Computed values

Compound; Symmetry; Case; Functional; Volume [Å³/atom]; experiment
rhombohedral RaPtCl6; R-3m, No. 166; -; GGA-PBEsol; 25.7; -
ilmenite-type ZnSiO3; -; -1% biaxial strain in the (10-10) plane; PET-MAD-S 1.6 (machine-learned potential); 8.8; unstrained ZnSiO3 (C2/c): volume = 11.05 Å³/atom (diffraction)
Rb4K8SbAsBi2; Imm2; -; GGA-PBEsol; 44.1; -
cubic MgZnPt6; Fm-3m, No. 225; -2.4% biaxial strain in the (111) plane; BEEF-vdW; 15.2; -
Gd2Mn2O7; C2/m; -3.6% uniaxial strain along [100]; GGA-PBEsol; 14.4; -
orthorhombic Mn5In; Cmmm, No. 65; -1% uniaxial strain along [010]; MACE-MPA-0 (machine-learned potential); 13.1; -
tetragonal InGa6P7; I-4m2, No. 119; +1% biaxial strain in the (110) plane; PET-OMat-S (machine-learned potential); 21.8; -
ZrTi4N5; I4/mmm; -; SevenNet-0 (machine-learned potential); 10.3; -